Crystal & Symmetry & System & Theory & Remark & Result & experiment \\
\hline
In$_{3}$PAsSb & Imm2 & -0.75% biaxial strain in the (100) plane & AM05 & - & energy relative to the unstrained cell 1.007 meV/atom; mean in-plane stress, positive in tension -0.751 GPa & - \\
AlY$_{3}$O$_{6}$ & R3 & - & DFT (PBE) & doubtful & hole mass (harmonic mean over directions) 2.250 m_e & - \\
Cd$_{2}$AsCl & P3m1 & - & B3PW91 & doubtful: the run may have ended in a false, metastable or unconverged electronic or spin state & calculated smallest direct gap 0.540 eV & - \\
matlockite-type BaFCl & P4/nmm & - & HSEsol & - & calculated smallest direct gap 6.700 eV & - \\
Al$_{4}$P$_{3}$As & Amm2 & -1% biaxial strain in the (001) plane & PET-MAD-S 1.6 (machine-learned potential) & - & energy relative to the unstrained cell 1.613 meV/atom; mean in-plane stress, positive in tension -1.238 GPa & - \\
Bi$_{4}$PO$_{4}$I & C2/m & +1.5% biaxial strain in the (001) plane & DFT (PBEsol) & - & energy relative to the unstrained cell 3.315 meV/atom; mean in-plane stress, positive in tension 1.967 GPa & - \\
PbSnCs$_{2}$Cl$_{3}$Br$_{3}$ & Pm & at 1.5 GPa & DFT (PBE) & - & mean electron effective mass 0.20 electron masses & - \\
Al$_{2}$BiLuO$_{6}$ & Fm$\bar{3}$m & - & DFT (r2SCAN) & - & volume 10 Å³ per atom & - \\
chalcopyrite silver gallium selenide & - & +1.6% uniaxial strain along [100], other dimensions held & PBE0@PBE & - & calculated smallest direct gap 1.854 eV & unstrained AgGaSe2 (chalcopyrite, I-42d): band gap 1.83 eV (300 K) \\
SnGeO$_{4}$ & Cmmm & - & DFT (PBE) & - & formation energy -1.6 eV per atom & - \\
VN & P63/mmc & -0.5% biaxial strain in the (0001) plane & DFT (PBE) & - & volume 9 Å³ per atom & unstrained VN (Fm-3m): volume 8.79 Å³/atom (diffraction) \\
wurtzite gallium nitride & - & -0.5% uniaxial strain along [0001] & DFT (PBEsol) & without LO-TO splitting & highest zone-center phonon frequency 685 cm⁻¹ & unstrained GaN (P63mc): highest zone-centre phonon 692 cm⁻¹ (300 K, inelastic x-ray scattering) \\